DFT results

When Sb₂O₂S (space group C2/c, #15) is calculated with SevenNet-l3i5 (machine-learned potential) (remark: doubtful: it relaxed to a cell whose proportions differ from the given one's by over 8%; without LO-TO splitting), the maximum zone-center phonon frequency (no LO-TO splitting) is 521 cm-1. When CoSbS (space group Pmn21) (on the lattice of CoAsS) is calculated with PBEsol (remark: without LO-TO splitting), the maximum zone-center phonon frequency (no LO-TO splitting) is 473 cm-1. In experiments on InTaO4 (P2/c), the highest zone-centre phonon is 829 cm⁻¹ (powder, Raman scattering). When wolframite InTaO₄ is calculated with PET-OMAD-S (machine-learned potential) (remark: without LO-TO splitting), the maximum zone-center phonon frequency (no LO-TO splitting) is 796 cm-1. We ran PBEsol on CdGa₂SnAs₄ (space group I4̄2m, #121) (remark: without LO-TO splitting) and found that its maximum zone-center phonon frequency (no LO-TO splitting) is 240 cm-1. We ran HSE06 on Ag₂AuTlTiSe₄ (space group P4̄2m, #111) (same cell size and shape as Ag₂AuTlTiS₄) (remark: without LO-TO splitting) and found that its maximum zone-center phonon frequency (no LO-TO splitting) is 330 cm-1. When HgBe2S2Se (space group R3m) is calculated with PBEsol (remark: without LO-TO splitting), the maximum zone-center phonon frequency (no LO-TO splitting) is 589 cm-1. We ran rVV10 on Au2P2Se3O (space group Cm) (remark: without LO-TO splitting) and found that its maximum zone-center phonon frequency (no LO-TO splitting) is 899 cm-1. We ran r²SCAN on MgTeO4 (space group I-4) (remark: without LO-TO splitting) and found that its maximum zone-center phonon frequency (no LO-TO splitting) is 869 cm-1. When MoPt₅ (space group Cmmm, #65) (same cell size and shape as FePt₅) is calculated with r²SCAN (remark: without LO-TO splitting), the maximum zone-center phonon frequency (no LO-TO splitting) is 207 cm-1. When ScTiMn₄ (space group F4̄3m, #216) is calculated with PET-OMat-S (machine-learned potential) (remark: without LO-TO splitting), the maximum zone-center phonon frequency (no LO-TO splitting) is 346 cm-1. Experimentally, Si0.5Ge0.5 (diamond-type random alloy, Fd-3m) has a highest zone-centre phonon of 490 cm⁻¹ (film, 300 K, Raman scattering). When SiGe (space group P3m1) (+4.5% biaxial strain in the (0001) plane) is calculated with PET-MAD-S 1.6 (machine-learned potential) (remark: without LO-TO splitting), the maximum zone-center phonon frequency (no LO-TO splitting) is 404 cm-1. We ran r²SCAN on Ga₃AsSb₂ (space group I4̄m2, #119) (remark: without LO-TO splitting) and found that its maximum zone-center phonon frequency (no LO-TO splitting) is 243 cm-1. When Ta₂CrIr (space group P4/mmm, #123) ((001) in-plane biaxial strain of -3.6%) is calculated with PET-OMAD-S (machine-learned potential) (remark: without LO-TO splitting), the maximum zone-center phonon frequency (no LO-TO splitting) is 265 cm-1. We ran PBEsol on BaCaIrAgN (space group Imma, #74) ((001) in-plane biaxial strain of +1%) (remark: without LO-TO splitting) and found that its maximum zone-center phonon frequency (no LO-TO splitting) is 830 cm-1. When HfV₃P₂ (space group I4mm, #107) ((110) in-plane biaxial strain of -1.5%) is calculated with PBEsol (remark: without LO-TO splitting), the maximum zone-center phonon frequency (no LO-TO splitting) is 445 cm-1. When MgCdPt₂In₂ (space group P4̄m2, #115) is calculated with HSE06 (remark: without LO-TO splitting), the maximum zone-center phonon frequency (no LO-TO splitting) is 240 cm-1. We ran PET-OMAD-S (machine-learned potential) on RbMgSbCl6 (space group P312) (remark: without LO-TO splitting) and found that its maximum zone-center phonon frequency (no LO-TO splitting) is 293 cm-1. We ran r²SCAN on A15 V₃Si (space group Pm3̄n, #223) (under uniaxial strain of -1% in the [110] direction) (remark: without LO-TO splitting) and found that its maximum zone-center phonon frequency (no LO-TO splitting) is 361 cm-1. When Hf2NbRh6Zn3 (space group Immm) (-2.25% uniaxial strain along [010]) is calculated with r²SCAN (remark: without LO-TO splitting), the maximum zone-center phonon frequency (no LO-TO splitting) is 227 cm-1. When GaB₃Sb₂As₂ (space group Cm, #8) is calculated with r²SCAN (remark: doubtful: differences from other cells or methods may come from unequal k-meshes, smearings or other settings; without LO-TO splitting), the maximum zone-center phonon frequency (no LO-TO splitting) is 620 cm-1. When Bi₂S₂Se (space group R3̄m, #166) (under uniaxial strain of +1.6% in the [11̄00] direction) is calculated with PET-OMat-S+D3(BJ) (machine-learned potential) (remark: without LO-TO splitting), the maximum zone-center phonon frequency (no LO-TO splitting) is 253 cm-1. When Ra₂CdSeO₆ (space group Fm3̄m, #225) (same cell size and shape as Ra₂ZnSeO₆) is calculated with r²SCAN (remark: without LO-TO splitting), the maximum zone-center phonon frequency (no LO-TO splitting) is 700 cm-1. We ran SevenNet-0 (machine-learned potential) on Sr₃AsBi (space group Pmmn, #59) (remark: without LO-TO splitting) and found that its maximum zone-center phonon frequency (no LO-TO splitting) is 134 cm-1. We ran PET-MAD-S 1.6 (machine-learned potential) on NiPtCu8 (space group P4/m) (+0.8% biaxial strain in the (001) plane) (remark: without LO-TO splitting) and found that its maximum zone-center phonon frequency (no LO-TO splitting) is 241 cm-1. We ran PBEsol on Sc2S3 (space group R-3) (remark: without LO-TO splitting) and found that its maximum zone-center phonon frequency (no LO-TO splitting) is 349 cm-1. When CdGeAsSb (space group Cc, #9) is calculated with LDA (remark: without LO-TO splitting), the maximum zone-center phonon frequency (no LO-TO splitting) is 255 cm-1. When ZrTe (space group P4/nmm, #129) ((001) in-plane biaxial strain of +1.2%) is calculated with optB88-vdW (remark: without LO-TO splitting), the maximum zone-center phonon frequency (no LO-TO splitting) is 191 cm-1. We ran HSE06+D3(BJ) on SnPtS₂Te₂ (space group P2/m, #10) (under uniaxial strain of -2.4% in the [100] direction) (remark: without LO-TO splitting) and found that its maximum zone-center phonon frequency (no LO-TO splitting) is 324 cm-1. When MgGaAlSeSTe₂ (space group P1, #1) ((010) in-plane biaxial strain of +0.5%) is calculated with PBEsol (remark: without LO-TO splitting), the maximum zone-center phonon frequency (no LO-TO splitting) is 396 cm-1. We ran r²SCAN on Ti₂Ga (space group Cmcm, #63) (remark: without LO-TO splitting) and found that its maximum zone-center phonon frequency (no LO-TO splitting) is 276 cm-1. When YCu₂Al₃ (space group P6/mmm, #191) is calculated with PET-OMat-S (machine-learned potential) (remark: without LO-TO splitting), the maximum zone-center phonon frequency (no LO-TO splitting) is 437 cm-1. When YHfSb (space group P4/nmm, #129) is calculated with PBEsol (remark: without LO-TO splitting), the maximum zone-center phonon frequency (no LO-TO splitting) is 183 cm-1.